DFT results

1. hexagonal LiSrSb (#194): HSE06 hybrid DFT calculated minimum vertical band gap 1.806 eV, harmonic mean of the directional hole effective masses 0.221 m_e, Hill shear modulus 29.27 GPa, Hill Young's modulus E<sub>H</sub> 68.82 GPa, C11 83.73 GPa, C12 14.87 GPa
2. stibnite-type bismuth sulfide, uniaxial strain ∥ [001]: -3%, transverse dimensions constant: vdW-DF-cx calculated minimum vertical band gap 1.270 eV [experiment: Bi2S3 (Pnma): smallest direct gap = 1.7 eV (electrodeposited film)]
3. monoclinic ordered In<sub>0.6</sub>Al<sub>0.4</sub>As<sub>0.4</sub>Sb<sub>0.6</sub> (#8): HSE06 hybrid DFT calculated minimum vertical band gap 0.809 eV
4. hexagonal CuAgCs<sub>2</sub>Te<sub>2</sub> (#187): AM05 calculated minimum vertical band gap 0.630 eV
5. hexagonal xenon (Xe) (#194), pressure: 1.5 GPa: HSE06+D3 calculated minimum vertical band gap 7.488 eV, harmonic mean of the directional hole effective masses 1.206 m_e [experiment: Xe (Fm-3m) at ambient pressure: band gap = 9.3 eV (exciton series limit in absorption and reflection)]
6. rhombohedral TaCu<sub>3</sub>S<sub>3</sub>Te (#160), uniaxial strain ∥ [1-100]: +2%, transverse dimensions constant: B3LYP calculated minimum vertical band gap 3.491 eV
7. triclinic C<sub>6</sub>H<sub>5</sub>ClN<sub>2</sub> (#2), pressure: 2 GPa: optB86b-vdW calculated minimum vertical band gap 2.396 eV
8. triclinic C<sub>4</sub>H<sub>20</sub>Cl<sub>6</sub>Ir<sub>2</sub>O<sub>6</sub> (#2), uniaxial strain ∥ [100]: +3%, transverse dimensions constant: rVV10 calculated minimum vertical band gap 1.937 eV
9. In3Ga3NP4As (P1), +1.5% biaxial strain in the (010) plane: r²SCAN+D4 calculated minimum vertical band gap 0.530 eV
10. monoclinic Nb<sub>2</sub>FeS<sub>6</sub> (#8): HSE06+D3 calculated minimum vertical band gap 1.880 eV
11. Pb4MgSeTe4 (I4/mmm): WC calculated minimum vertical band gap 0.954 eV
12. hexagonal phosphorus trifluoride (PF<sub>3</sub>) (#173), pressure: 3 GPa: DD-r²SCANH calculated minimum vertical band gap 10.34 eV
13. B7Bi3As2Sb2 (R3m): DFT (PBEsol) calculated minimum vertical band gap 0.233 eV
14. triclinic Te<sub>2</sub>O<sub>3</sub>F<sub>2</sub> (#2), ε_[100] = +3.6%, uniaxial: HSE06+D3(BJ) calculated minimum vertical band gap 4.803 eV, median photon energy of the optical transitions 8.360 eV
15. monoclinic ScBN<sub>2</sub> (#12), ε_[100] = -2%, uniaxial: r2SCAN meta-GGA calculated minimum vertical band gap 0.298 eV
16. triclinic C<sub>10</sub>H<sub>4</sub>N<sub>2</sub>S<sub>2</sub> (#2), +0.5% equibiaxial strain in (010): HSE06+D3 calculated minimum vertical band gap 3.004 eV, harmonic mean of the directional hole effective masses 2.026 m_e
17. monoclinic HgPbSrO<sub>2</sub>Cl<sub>2</sub> (#8): DFT (PBEsol) calculated minimum vertical band gap 2.867 eV
18. cubic ordered Cs<sub>0.75</sub>Na<sub>0.25</sub>NbO<sub>3</sub> (#229): DD-PBE0 calculated minimum vertical band gap 2.442 eV
19. orthorhombic Li<sub>12</sub>As<sub>2</sub>BiP (#44), uniaxial strain ∥ [010]: -3.6%, transverse dimensions constant: HSE06 hybrid DFT calculated minimum vertical band gap 1.934 eV
20. monoclinic Zn<sub>2</sub>SrF<sub>6</sub> (#12): DFT (PBEsol) calculated minimum vertical band gap 4.679 eV
21. trigonal CaB<sub>2</sub>F<sub>8</sub> (#164): HSE06 hybrid DFT calculated minimum vertical band gap 10.47 eV
22. hexagonal Al<sub>3</sub>ScC<sub>3</sub> (#194): evGW0@r²SCAN calculated minimum vertical band gap 2.453 eV
23. monoclinic C<sub>28</sub>H<sub>16</sub>S<sub>2</sub> (#14), pressure: 6 GPa: HISS calculated minimum vertical band gap 2.753 eV
24. rhombohedral CdLiSeH (#166), at the lattice parameters of LiZnSeH: PBEsol0 calculated minimum vertical band gap 3.844 eV
25. cubic Ga<sub>6</sub>Ba<sub>4</sub>O<sub>12</sub>S (#217): DD-r²SCANH calculated minimum vertical band gap 4.771 eV, median photon energy of the optical transitions 11.75 eV
26. rhombohedral CdPb<sub>3</sub>Te<sub>4</sub> (#166), +2.4% biaxial strain parallel to (0001), zero out-of-plane strain: HSE12+SOC calculated minimum vertical band gap 0.636 eV
27. β-tin selenide, pressure: 1 GPa: HISS calculated minimum vertical band gap 0.825 eV [experiment: SnSe (orthorhombic layered Pmcn, Pnma) at ambient pressure: smallest direct gap = 1.05 eV (300 K, polarised white-light reflection/transmission)]
28. RbKBa2Sb2 (P-6m2), on the lattice of CsKBa2Sb2: DFT (PBEsol) calculated minimum vertical band gap 0.448 eV
29. triclinic C<sub>11</sub>H<sub>24</sub>Cl<sub>6</sub>In<sub>2</sub>Te<sub>2</sub> (#2): DD-RSH-CAM calculated minimum vertical band gap 6.247 eV
30. triclinic Ga<sub>3</sub>ScLa<sub>4</sub>O<sub>12</sub> (#2): r2SCAN meta-GGA calculated minimum vertical band gap 4.966 eV
31. SiO2 (P6322): WC calculated minimum vertical band gap 6.340 eV [experiment: SiO2 (P42/mnm): optical gap = 8.75 eV (single crystal, 290 K, optical absorption threshold)]
32. Mg2YPO6 (R3): DD-r²SCANH calculated minimum vertical band gap 8.346 eV